Calculated properties

K$_3$V$_8$O$_{17}$ (Cm, No. 8) was studied in PBE+U, where its a equals 15.66 Å, its cell parameter along the b axis equals 3.921 Å, its c-axis lattice parameter equals 11.98 Å and its cell angle beta (conventional cell) equals 95.00 degrees.
When PbSe (Fm-3m) is measured, the Poisson's ratio is 0.291 (isotropic average of measured elastic constants), the longitudinal speed of sound is 3220 m/s (NaCl type), the transverse speed of sound is 1750 m/s (300 K, ultrasonic pulse-echo) and the Debye temperature is 141 K (rock-salt). rock-salt PbSe (Fm-3m) was studied in PBEsol, where its Poisson's ratio (Voigt–Reuss–Hill average) equals 0.268, its polycrystalline P-wave velocity equals 3.388 km/s, its speed of sound (shear waves, polycrystal) equals 1.909 km/s and its θ$_D$^el equals 207.4 K.
ZrGe$_3$O$_8$ (Pm, No. 6) was studied in SevenNet-0 (machine-learned potential), where its ΔH$_f$ equals -1.98 eV per atom.
Within MS2, TiMo (Pm-3m, No. 221) is found to have a volume per atom of 15.6 A^3/atom.
SnGa$_7$ (R3, No. 146) was studied in PBE, where its theoretical E$_g$ equals 0.00 eV.
Within PBEsol, Al$_2$PAs (P3m1, No. 156) (-3% uniaxial deformation along [0001], cell otherwise fixed) is found to have a min. optical phonon freq. at Γ (imag. as negative) of 74.15 cm^-1 and an average electronic part of the relative permittivity of 8.917.
In6PAs2Sb3 (P3m1) was studied in PBE, where its ΔH$_f$ equals -0.15 eV per atom.
Within PBE+D3(BJ), Si2N2O (Cmc21) (+3% biaxial strain in the (001) plane, other dimensions held) is found to have a theoretical E$_g$ of 4.81 eV.
Within MACE-MPA-0 (machine-learned potential), MnFeNi6 (P4/mmm) (+0.8% biaxial strain in the (001) plane) is found to have a volume per atom of 11.4 A^3/atom.
In the lab, Ge (Fd-3m) shows a highest zone-centre phonon of 300 cm⁻¹ (at room temperature, by Raman spectroscopy, on intrinsic Ge). 4H-Ge ((0001)-plane biaxial strain: +2.25%) was studied in GFN1-xTB (tight binding) (remark: without LO-TO splitting), where its maximum zone-center phonon frequency (no LO-TO splitting) equals 220 cm^-1.
CrMoN2 (P63/mmc) (+2.4% biaxial strain in the (0001) plane) was studied in PBEsol, where its a equals 2.805 Å, its c-axis lattice parameter equals 10.72 Å, its theoretical density equals 8.000 g cm⁻³, its mean nearest-neighbor separation equals 2.071 Å, its minimum distance from N to its nearest neighbors equals 2.038 Å and its maximum first-shell bond length around nitrogen equals 2.169 Å.
Within BLYP, Ti$_3$Mo$_3$Co$_7$ (R3m, No. 160) (remark: doubtful: it includes the strain energy of another functional's geometry) is found to have a ΔH$_f$ of -0.14 eV per atom.
Experiment gives NiTa2O6 (P42/mnm) an ordered moment of 1.6 μB (for Ni, 1.5 K, neutron powder diffraction). trirutile-type NiTa$_2$O$_6$ was studied in PBEsol, where its largest atomic spin magnetic moment equals 1.533 Bohr magnetons.
Within PBEsol, AlNbO4 (P-4m2) (remark: doubtful) is found to have an electron effective mass of 0.70 mₑ.
Within MACE-MPA-0 (machine-learned potential), TlScZr$_2$O$_6$ (Amm2, No. 38) is found to have a Hill shear modulus of 16.67 GPa and a VRH Young's modulus of 43.84 GPa.
Within PBE, SiGeC$_{14}$ (Imm2, No. 44) ((001)-plane biaxial strain: +3%) is found to have an average of the two in-plane principal stresses (tension taken as positive) of 20.37 GPa.
Within HSEsol, KCaBi (P4/nmm, No. 129) is found to have a theoretical E$_g$ of 1.44 eV.
B$_3$BiAsSb (P3m1, No. 156) was studied in PBEsol, where its electron effective mass equals 0.29 mₑ.
Within r2SCAN, GdGaO$_3$ (R3c, No. 161) is found to have a net magnetization of 1.40 μ_B/atom.
Sn$_5$Ge$_3$ (Cm, No. 8) (Cm ordering, 38% unlike pairs) was studied in r2SCAN, where its theoretical density equals 5.536 g cm⁻³, its mean nearest-neighbor separation equals 2.650 Å, its a equals 16.35 Å, its cell parameter along the b axis equals 4.403 Å, its c-axis lattice parameter equals 7.626 Å and its cell angle beta (conventional cell) equals 117.5 degrees.
ScAuZr$_2$O$_6$ (I-42m, No. 121) was studied in optB88-vdW (remark: doubtful: it includes the strain energy of another functional's geometry), where its ΔH$_f$ equals -2.95 eV per atom.
Within PBEsol, GeSi2 (P3m1) is found to have an a of 3.892 Å, a c-axis lattice parameter of 9.531 Å, a theoretical density of 3.421 g cm⁻³ and a mean nearest-neighbor separation of 2.373 Å.
When unstrained LaAlO3 (cubic perovskite, Pm-3m) is measured, a = 3.791 Å. When unstrained LaAlO3 (perovskite, R-3c) is measured, the density is 6.532 g/cm³ (from unit-cell volume). Within r2SCAN, cubic LaAlO3 (Pm-3m) (-0.8% uniaxial strain along [111]) is found to have an a of 3.778 Å, a theoretical density of 6.589 g cm⁻³, a mean nearest-neighbor separation of 2.044 Å, a minimum distance from Al to its nearest neighbors of 1.889 Å, a maximum first-shell bond length around aluminum of 1.889 Å and a ⟨ε$_⊥$⟩ of 0.150 %.
Within r2SCAN, Mn$_2$Co$_4$GaPb (R-3m, No. 166) is found to have a net magnetization of 1.23 μ_B/atom.